{"formula": "Pd₈Se", "sg": "I4/mmm, #139", "xc": "DFT-r2SCAN", "calculated bandgap [eV]": 0.00}
{"formula": "Hf2Zn3", "sg": "I4/mmm", "xc": "DFT-r2SCAN", "calculated bandgap [eV]": 0.00}
{"formula": "TaV₂W₂Si₁₀", "sg": "I4/mmm, #139", "xc": "DFT-r2SCAN", "calculated bandgap [eV]": 0.00}
{"formula": "Li₂Ni₃F₈", "sg": "P4₃32, #212", "xc": "DFT-r2SCAN", "calculated bandgap [eV]": 3.15}
{"formula": "huntite-type YAB", "xc": "r2SCAN+rVV10", "calculated bandgap [eV]": 6.08, "experimental value": "optical gap = 7.5 eV (ultraviolet transmission cutoff)"}
{"formula": "platinum(II) oxide (PtO)", "sg": "P4₂/mmc, #131", "xc": "DFT-HSE06", "calculated bandgap [eV]": 1.03, "experimental value": "PtO (phase not stated): band gap = 1.3 eV (anodic passive film on the metal)"}
{"formula": "GdAuTe₂", "sg": "P-42₁m, #113", "xc": "r2SCAN+rVV10", "calculated bandgap [eV]": 0.50}
{"formula": "BiInSe₃", "sg": "P2₁/m, #11", "xc": "DFT-HSE06", "calculated bandgap [eV]": 1.34, "experimental value": "BiInSe3 (alloy, R-3m): band gap = 0.85 eV (film, optical)"}